| formula | space group | system | method | remark | result | lab value |
|---|---|---|---|---|---|---|
| HfZr2N4 | Pnma | - | r²SCAN | - | calculated energy band gap 0.13 eV | - |
| Ga<sub>2</sub>Ca | No. 194 | - | r2SCAN+rVV10 | - | volume 20.7 Å³ per atom | - |
| Ca<sub>2</sub>Sr<sub>2</sub>Sb<sub>2</sub>O | No. 139 | start: r²SCAN, carriers: holes | G0W0 from r2SCAN, with spin-orbit coupling where it matters, at 300 K | - | DOS mass of holes m<sub>dh</sub> from G0W0 quasiparticle bands 0.51 m_e | - |
| Sn<sub>5</sub>Se<sub>7</sub> | No. 12 | - | HSE06 | - | E<sub>form</sub> -0.37 eV/atom | - |
| Cd<sub>5</sub>Ag<sub>5</sub>Sr<sub>2</sub> | No. 47 | (010) facet | r²SCAN | - | surface energy σ 0.75 J/m^2 | - |
| Sr<sub>2</sub>GeS<sub>4</sub> | No. 40 | (110) facet | r²SCAN | - | surface energy σ 0.42 J/m^2 | - |
| rock-salt hafnium monocarbide | No. 225 | - | r2SCAN+rVV10 | - | density 12.74 g/cm^3; energy relative to competing phases -85 meV/atom; cohesive energy 8.32 eV/atom; electronic density of states at the Fermi level N(E<sub>F</sub>) 0.12 per eV per atom | density 12.3 g/cm³ (cubic, 293 K), cohesive energy 8.505 eV per atom (NaCl type) |
| Mg3HgTe4 | R3m | - | r2SCAN+rVV10 | - | magnetization M 0.00 μB/atom | - |
| orthorhombic zinc silicon nitride | - | - | r²SCAN | - | Raman shift of the strongest line above 50 cm⁻¹ 648 cm^-1; dS/dΩ of the strongest Raman line with ω > 50 cm⁻¹ 8.1 10⁻⁹ per cm and steradian; combined scattering efficiency of all Raman peaks above 50 cm⁻¹ (longitudinal optical phonons omitted) 43.7 10⁻⁹ per cm and steradian; fraction of the total integrated Raman intensity in the strongest peak 19 %; ω<sub>max</sub>(Γ) without LO-TO splitting 946 cm^-1 | - |
| Ta<sub>6</sub>Cd<sub>3</sub>O<sub>11</sub> | No. 164 | - | r2SCAN+rVV10 | - | highest AO figure of merit for longitudinal acoustic waves 586.13 10⁻¹⁵ s³/kg; maximum n⁷p²/(ρv) for Brillouin scattering 12381 10⁻⁹ m² s/kg; pressure coefficient of the mean refractive index -24.46 10⁻³ per GPa; maximum stress-optic coefficient 29.75 per TPa | - |
| Cs2HfTe3 | Cmcm | - | r²SCAN | - | magnetization M 0.00 μB/atom | - |
| monocalcium aluminate (CaAl<sub>2</sub>O<sub>4</sub>) | No. 14 | temperature: 300 | Boltzmann equation in the hybrid HSE06 | - | mean phonon Γ/ω (HSE06, 300 K) 2.8 %; HSE06 BTE fraction of phonon thermal conductivity arising from intermode tunneling at 300 K 42.71 % | - |
| InSbS4 | P2/m | temperature: 300 | Boltzmann equation in the hybrid HSE06+D3 | - | HSE06-BTE ⟨κ<sub>l</sub>⟩ at 300 K 8.41 W/m-K; LTC in the most thermally resistive direction at 300 K from the phonon Boltzmann equation at the HSE06 level 2.39 W/m-K; ratio of largest to smallest principal lattice thermal conductivity at 300 K from the phonon Boltzmann equation at the HSE06 level 4.98; mean ratio of phonon linewidth to phonon frequency at 300 K from the Boltzmann equation with HSE06 force constants 2.06 %; HSE06 BTE fraction of phonon thermal conductivity arising from intermode tunneling at 300 K 1.85 % | - |
| RaSiO<sub>3</sub> | No. 221 | - | r2SCAN, without spin-orbit coupling, over all directions | - | electron effective mass 0.19 m_e | - |
| CuAl2-type NiZr<sub>2</sub> | - | - | r²SCAN | - | intermediate principal plasma energy normalized to the largest 1; solar absorptivity of a planar surface 34 %; daylight transmittance at a film thickness of 200 nm 0.00 %; plasmonic figure of merit −ε′/ε″ at 555 nm 0.44; reflectivity at 555 nm 62 %; reflectance contrast between polarisations at 555 nm 11 points | - |
| MgGeN2 | I-42d | - | r2SCAN+rVV10 | - | elastic shear modulus 86 GPa; E-modulus 220 GPa | - |
| Ti<sub>4</sub>SrO<sub>9</sub> | No. 85 | temperature: 300, mass of: Sr, mass: 40.1 | Boltzmann equation in r2SCAN, with Sr's mass set to 40.1 | relaxed again to a c axis 7% shorter than its try's | directionally averaged κ<sub>L</sub> at 300 K from the r2SCAN phonon BTE with one element's mass altered 7.12 W/m-K; maximum directional κ<sub>L</sub> at 300 K from the r2SCAN phonon Boltzmann transport equation with one element's mass modified 8.86 W/m-K; lowest directional κ<sub>L</sub> at 300 K (r2SCAN, phonon BTE, mass of one element altered) 3.64 W/m-K; ratio of maximum to minimum directional lattice thermal conductivity at 300 K from the Boltzmann transport equation with r2SCAN and an altered atomic mass for one element 2.43; direction-averaged κ<sub>L</sub> at 300 K without isotope scattering (r2SCAN phonon BTE, modified atomic mass for one element) 7.19 W/m-K; mean fractional linewidth ⟨Γ/ω⟩ at T = 300 K from the phonon BTE (r2SCAN, one element assigned a different mass) 1.38 % | - |
| Sc5SbS4 | Immm | (105) surface | r²SCAN | - | surface energy σ 0.51 J/m^2 | - |
| AlRe<sub>2</sub>Si<sub>3</sub> | No. 99 | - | r²SCAN | - | magnetization M 0.00 μB/atom | - |
| Nb<sub>4</sub>GeC<sub>2</sub> | No. 63 | - | phonons alone in PBEsol, at 300 K, with spin-orbit coupling | - | phonon-limited electrical resistivity at 300 K including spin-orbit coupling 42.66 μΩ·cm; electronic mean free path ℓ at T = 300 K with spin–orbit interaction 4.5 nm | - |
| barium triselenide (BaSe<sub>3</sub>) | No. 113 | - | r²SCAN | - | r2SCAN phonon thermal conductivity in the a direction at 300 K from Boltzmann transport theory 1.06 W/m-K; r2SCAN lattice thermal conductivity κ<sub>L</sub> in the b direction at 300 K from the phonon Boltzmann equation 1.06 W/m-K; r2SCAN BTE lattice thermal conductivity along c at 300 K 0.96 W/m-K; phonon mean free path at 50% cumulative lattice thermal conductivity at 300 K (BTE, r2SCAN) 13.6 nm; lattice contribution to the thermal conductivity at 300 K (directional average, single isotope per element, r2SCAN + BTE) 1.03 W/m-K; four-phonon contribution to the total scattering rate of heat-carrying phonons at 300 K (BTE, r2SCAN) 7.6 % | thermal conductivity 1.07 W/(m K) (polycrystal, 295 K, total thermal conductivity of a semiconductor) |
| Ga<sub>2</sub>Y<sub>4</sub>O<sub>9</sub> | No. 14 | - | Boltzmann equation in r2SCAN | - | coherence fraction κ<sub>C</sub>/(κ<sub>P</sub> + κ<sub>C</sub>) at 300 K from r2SCAN BTE calculations 32.04 %; average relative linewidth ⟨Γ/ω⟩ at 300 K from the r2SCAN phonon Boltzmann equation 3.76 %; r²SCAN-calculated mean κ<sub>ph</sub> at 300 K 2.17 W/m-K | - |
| NaLi3(NH2)4 | I-4 | - | HSE06+D3 | - | volume 8.4 Å³ per atom | - |
| rubidium hexaboride (RbB<sub>6</sub>) | No. 221 | - | r²SCAN | - | elastic shear modulus 119 GPa; E-modulus 277 GPa | - |